Computed values

Calculations on hexagonal Rb3Sb (space group P63/mmc) with PBEsol (remark: without LO-TO splitting) yield a maximum zone-center phonon frequency (no LO-TO splitting) of 93 1/cm.
With PBEsol, we obtain for Cd3Zn3S5Se (space group P3m1) a hole eff. mass (directional harmonic avg.) of 0.299 mₑ.
With PBEsol, we obtain for BaPbZr2O6 (space group Pmm2) a me* of 0.68 mₑ.
With r2SCAN, we obtain for Mg2GeO4 (space group P-3m1) (uniaxial strain ∥ [11-20]: +1.6%, transverse dimensions constant) a me* of 0.39 mₑ.
With PBEsol, we obtain for Ti4HfCN4 (space group R3m) an average DOS within approximately ±0.2 eV of the Fermi level of 0.366 states/eV per atom.
In the lab, MnTiO3 (R-3) shows an ordered moment of 4.55 μB (powder, for Mn, 4.2 K, neutron diffraction). With PBEsol, we obtain for pyrophanite (MnTiO3) (space group R-3) (remark: not the ground state) a highest spin moment of any atom of 4.297 Bohr magnetons.
Calculations on SnGe (space group Cm) (+1% biaxial strain in the (001) plane, other dimensions held) with PET-OMat-S (machine-learned potential) yield a strain energy of 1.624 meV per atom and a half-trace of the in-plane stress tensor (compression negative) of 1.054 GPa.
Calculations on Ge2BiSb3Se8 (space group C222) with MACE-MPA-0 (machine-learned potential) (remark: without LO-TO splitting) yield a maximum zone-center phonon frequency (no LO-TO splitting) of 167 1/cm.
With PBE, we obtain for CaZn5 (space group P6/mmm) an average DOS within approximately ±0.2 eV of the Fermi level of 0.356 states/eV per atom.
Calculations on ScGaO3 (space group R32) with MACE-MPA-0 (machine-learned potential) yield a speed of sound (shear waves, polycrystal) of 3.915 km s⁻¹ and a Debye temperature (elastic) of 586.7 K.
Calculations on CsCl-type GdCd (space group Pm-3m) with LAK yield a net magnetic moment μ of 3.95 μB per atom.
Calculations on Pb2TiRuO6 (space group Pmm2) (biaxial ε∥ = -1.6%, (001) plane) with vdW-DF-cx yield a highest spin moment of any atom of 0.235 Bohr magnetons.
Calculations on Pb7S5Te2 (space group C2/m) (uniaxial strain ε = +0.75% along [010]) with PET-OMat-S (machine-learned potential) yield a V/N of 29.4 A^3/atom.
Experiment gives unstrained BaZrO3 (Pm-3m) an electronic permittivity of 4. With LDA, we obtain for cubic BaZrO3 (space group Pm-3m) (uniaxial strain ∥ [111]: +1.6%, transverse dimensions constant) a lowest Γ-point phonon frequency excluding acoustic modes (imaginary reported as negative) of 88.77 1/cm and an orientationally averaged electronic relative permittivity εr,∞ of 4.932.
Calculations on ordered PbS0.75Se0.25 (space group Pm) with B3LYP yield a computed Eg (direct) of 1.365 eV.
Experiment gives Ca5Si3 (I4/mcm) a density of 2.22 g/cm³ (Cr5B3 type, single crystal, X-ray density) and a = 7.64 Å (Cr5B3 type, single crystal). With PBE, we obtain for Ca5Si3 (space group I4/mcm) a density of 2.190 g/cm3, a nearest-neighbor distance averaged over all atoms of 2.927 angstrom, a unit-cell parameter a of 7.638 angstrom, a c-axis length of 14.80 angstrom and a mean distance between the Ca site and its first-shell neighbors of 3.134 angstrom.
Calculations on ZrCo3B2 (space group P6/mmm) (on the lattice of GdCo3B2) with PBEsol yield a computed bandgap of 0.00 eV.
Calculations on SnSi2CGe2 (space group P3m1) with PBE yield an elastic stiffness coefficient c44 of 33.62 GPa.
Calculations on Ba2TiSnO6 (space group P4/mmm) with PBE yield a V/N of 14.0 A^3/atom.
Calculations on ordered AlP0.5As0.5 (space group Ima2) with PET-MAD-S 1.6 (machine-learned potential) yield a K0 of 73 GPa.
With EAM (force field), we obtain for AgTiAl2 (space group P-6m2) (remark: doubtful: it relaxed to a cell whose proportions differ from the given one's by over 8%) an elastic stiffness coefficient c44 of 15.76 GPa, a ν_VRH of 0.368, an isotropic aggregate VP of 4.910 km s⁻¹, a speed of sound (shear waves, polycrystal) of 2.241 km s⁻¹ and a Debye temperature (elastic) of 290.5 K.
With BLYP, we obtain for ordered Ti0.5Zr0.5O2 (space group P-4m2) a V/N of 11.3 A^3/atom.
In experiments on NiFe (P4/mmm), the volume is 11.49 Å³/atom (diffraction). Calculations on L10 NiFe (space group P4/mmm) with EAM (force field) yield a V/N of 11.3 A^3/atom.
With MACE-MPA-0 (machine-learned potential), we obtain for Pt2Si3 (space group P63/mmc) (biaxial ε∥ = -2.25%, (0001) plane) a strain energy of 13.96 meV per atom and a half-trace of the in-plane stress tensor (compression negative) of -6.211 GPa.